cubic TiSiO4 (titanium orthosilicate) [F-43m, No. 216], P = 6 GPa
functional: BLYP
remark: doubtful
direction-averaged hole mass m_h (harmonic mean): 1.608 m_0

tetragonal Er4MnSb2 [I4/m, No. 87]
functional: PBE
remark: 4f levels left out
computed E_g sampled on the k-grid (possibly larger than the full-zone gap, set to 0 when less than 0.1 eV): 0.00 eV

monoclinic ordered Mg0.75Zn0.25S [C2/m, No. 12], biaxially strained by -1.2% in the (010) plane
functional: r2SCAN
average volume per atom: 16.9 Å3/atom

rhombohedral Hg2AsCl [R3m, No. 160]
functional: SevenNet-0 (machine-learned potential)
G_VRH: 5.03 GPa
Hill-averaged Young's modulus: 14.22 GPa
C11: 48.60 GPa
C12: 42.20 GPa
C13: 12.28 GPa
C33: 33.84 GPa

PtPdZn2 [Pmmm], +2% biaxial strain in the (001) plane
functional: LDA+SOC
DOS at the Fermi level: 0.202 states/eV per atom
average Fermi velocity: 10.34 10⁵ m/s

trigonal TiWCN [P3, No. 143]
functional: WC
electronic DOS in a window of about ±0.4 eV centered on the Fermi energy: 0.356 states/eV per atom

orthorhombic LiH2N [Pccn, No. 56]
functional: MACE-MPA-0+D3(BJ) (machine-learned potential)
average volume per atom: 7.4 Å3/atom
experiment: LiH2N (I-4): volume 8.13 Å³/atom (diffraction)

CrGaS2Cl2, ultrathin sheet
functional: HSE06
remark: doubtful
conduction band minimum below the vacuum level: 5.33 eV

monoclinic Ga5AlP3As3 [Cm, No. 8]
functional: GFN1-xTB (tight binding)
average volume per atom: 22.9 Å3/atom

A15 V3Ir
functional: PBE
frequency of the lowest Γ-point optical mode (negative values denote imaginary frequencies): 132.6 cm^-1

monoclinic Sc5AlN6 [P2/m, No. 10], ε_[001] = -3%, uniaxial
functional: PBEsol
d_max from N to its first coordination shell: 2.242 angstrom
average transverse strain: 0.598 %

tetragonal AsSb [P4/mmm, No. 123]
functional: PET-OMat-S (machine-learned potential)
frequency of the lowest Γ-point optical mode (negative values denote imaginary frequencies): 42.34 cm^-1